Calculated properties

Compound & Symmetry & observed & Theory & Volume [Å³/atom] \\
\hline
La2 O2 Te1 & I4/mmm & volume 22.26 Å³/atom (diffraction) & PBE+D3 & 21.9 \\
Bi1 O8 Se2 V1 & P2$_{1}$/c & volume 13.71 Å³/atom (293 K, diffraction) & GGA-PBEsol & 13.7 \\
K4 Nb2 S11 & Pca2$_{1}$ & volume 25.87 Å³/atom (293 K, diffraction) & GGA-PBEsol & 25.5 \\
B6 Br1 K3 O10 & R3m & volume 13.12 Å³/atom (296 K, diffraction) & revPBE+D3 & 13.3 \\
rock-salt MnO & - & volume 10.96 Å³/atom (diffraction) & r2SCAN+U, at 300 K with vibrations & 11.1 \\
Lu1 Pd3 & Pm$\bar{3}$m & volume 16.35 Å³/atom (diffraction) & B3LYP & 17.6 \\
S1 Se1 Zr1 & P3m1 & - & optB86b-vdW & 23.8 \\
B1 NaH & - & volume 14.53 Å³/atom (diffraction) & rev-vdW-DF2 & 13.9 \\
SmAlO3 & Pnma & volume 10.46 Å³/atom (diffraction) & optB86b-vdW & 10.5 \\
Mn3 Si1 & Fm$\bar{3}$m & volume 11.67 Å³/atom (diffraction) & HSEsol & 14.1 \\
B20 PtAl & P2$_{1}$3 & - & r2SCAN meta-GGA & 14.5 \\
Fe2P-type Pt2Ge & P-62m & - & vdW-DF3-opt2 & 15.6 \\
chalcopyrite CdSnAs$_{2}$ & - & - & optB86b-vdW & 28.6 \\
Ag3CuS2 & I41/amd & volume 18.41 Å³/atom (diffraction) & r2SCAN+D3 & 17.5 \\
Tl4Nb2S11 & P-1 & volume 25.44 Å³/atom (diffraction) & r2SCAN+D4 & 26.2 \\
Ni2Si & Pnma & volume 10.92 Å³/atom (diffraction) & revPBE+D3 & 10.4 \\